Formula & Space group & System & Method & Calculated bandgap [eV] & experiment \\
\hline
NaAuSe & P4/nmm & - & WC & 0.0 & - \\
BaZrO$_{3}$ (barium zirconium oxide) & No. 194 & - & DFT (PBEsol) & 3.1 & BaZrO3 (cubic perovskite, Pm-3m): band gap 5.3 eV \\
Sc3Al2N5 & R-3m & - & r2SCANh & 1.5 & - \\
PbCdSe$_{2}$ (lead cadmium selenide) & No. 156 & - & LDA (VWN) & 0.8 & - \\
KCuNbN$_{2}$ (potassium copper niobium nitride) & No. 115 & +1.6% (100) biaxial strain & revTPSS & 0.0 & - \\
BaSr$_{2}$Sn$_{3}$O$_{9}$ (barium strontium tin oxide) & No. 123 & +3% (001) biaxial strain & HSE06@PBE & 2.4 & - \\
Y$_{2}$Sc$_{5}$N$_{7}$ (yttrium scandium nitride) & No. 166 & under biaxial strain of +3% in the (0001) plane, other dimensions fixed & DFT-LDA & 0.0 & - \\
SrCaMn$_{2}$O$_{5}$ (strontium calcium manganese oxide) & No. 47 & - & DFT (PBEsol) & 0.0 & - \\
NaNbO$_{3}$ (sodium niobium oxide) & No. 160 & -0.75% (0001) biaxial strain & PW91 & 2.2 & unstrained NaNbO3 (perovskite, Pbcm): band gap 3.3 eV \\
body-centered cubic Nb & - & at 4 GPa & PW91 & 0.0 & Nb (Im-3m) at ambient pressure: band gap 0 eV (a metal, no gap) \\
Sb$_{3}$AlB$_{2}$P$_{6}$ & No. 157 & - & PBE+D3(BJ) & 0.0 & - \\
Pb$_{2}$ZrTiO$_{6}$ (lead zirconium titanium oxide) & No. 99 & - & HSEsol & 3.4 & - \\
hexagonal CdCsBr$_{3}$ & - & +1% uniaxial strain parallel to [11$\bar{2}$0] & HSE06@PBE & 4.0 & unstrained CdCsBr3 (P63/mmc): optical gap 4.1 eV (experimental value quoted from earlier work) \\
CrTi$_{2}$TaC$_{4}$ (chromium titanium tantalum carbide) & No. 65 & under uniaxial strain of +2% in the [001] direction, other dimensions fixed & DFT (PBE) & 0.0 & - \\
VScAs$_{2}$Br$_{2}$ & No. 6 & +0.5% uniaxial strain parallel to [010] & DFT-LDA & 0.6 & - \\
MoWS$_{2}$Se$_{2}$ & No. 187 & at 4 GPa & PBE0 & 1.7 & MoWS2Se2 (alloy, P63/mmc): optical gap 1.74 eV (nanostructure, UV-Vis absorbance) \\